PBEsol run on trigonal MnCo2 (P-3m1), external pressure of 5 GPa finished: average DOS within approximately ±0.2 eV of the Fermi level = 1.493 states/eV per atom, average Fermi velocity = 2.938 10⁵ m/s
PBEsol run on trigonal RuRh (P3m1), at the lattice parameters of RuCo finished: average DOS within approximately ±0.2 eV of the Fermi level = 0.863 states/eV per atom
PBE run on hexagonal ScAs (P63/mmc), initial structure: NiAs type finished: average DOS within approximately ±0.2 eV of the Fermi level = 0.183 states/eV per atom
PBEsol run on hexagonal LaCrGe3 (P63/mmc), biaxially strained by -3% in the (10-10) plane finished: average DOS within approximately ±0.2 eV of the Fermi level = 0.374 states/eV per atom, spin polarization ratio near the Fermi energy = -27.77 %, largest on-site spin moment = 1.225 μB, E(ε) − E(0) = 25.65 meV/atom, direction-averaged in-plane stress σip (positive for tension) = -7.857 GPa [experiment: unstrained LaCrGe3 (P63/mmc): ordered moment 1.22 μB (for Cr, by neutron diffraction)]
PBEsol run on Ta2CrN3 (P-62m), at 9 GPa finished: average DOS within approximately ±0.2 eV of the Fermi level = 0.310 states/eV per atom, spin polarization ratio near the Fermi energy = 60.86 %, largest on-site spin moment = 1.573 μB
PBEsol run on monoclinic PdPt3Ge2Si2 (Pm), biaxially strained by +2.4% in the (001) plane finished: average DOS within approximately ±0.2 eV of the Fermi level = 0.259 states/eV per atom
PBE run on orthorhombic RuB4 (Pnnm), +2.4% [100] uniaxial strain finished: average DOS within approximately ±0.2 eV of the Fermi level = 0.280 states/eV per atom, E(ε) − E(0) = 3.702 meV/atom, tension-positive uniaxial stress = 5.662 GPa
r2SCAN run on cubic Nb6CoCu (Pm-3), -0.8% [001] uniaxial strain finished: average DOS within approximately ±0.2 eV of the Fermi level = 0.859 states/eV per atom, E(ε) − E(0) = 1.128 meV/atom, tension-positive uniaxial stress = -2.622 GPa
r2SCAN run on cubic AlCu (Pm-3m), external pressure of 8 GPa finished: average DOS within approximately ±0.2 eV of the Fermi level = 0.267 states/eV per atom
LDA run on Pb2Ge2Se3Te3 (Cm) finished: average DOS within approximately ±0.2 eV of the Fermi level = 0.500 states/eV per atom
r2SCAN run on cubic AuMn (Pm-3m) (remark: not the ground state) finished: average DOS within approximately ±0.2 eV of the Fermi level = 0.421 states/eV per atom, average Fermi velocity = 9.182 10⁵ m/s, spin polarization ratio near the Fermi energy = -34.64 %, largest on-site spin moment = 4.159 μB [experiment: AuMn (body-centred tetragonal, c/a < 1, P4/mmm): ordered moment 4.2 μB (for Mn)]
PBE run on orthorhombic PrMnCo (Ima2), biaxially strained by -1.2% in the (001) plane (remark: doubtful) finished: average DOS within approximately ±0.2 eV of the Fermi level = 2.288 states/eV per atom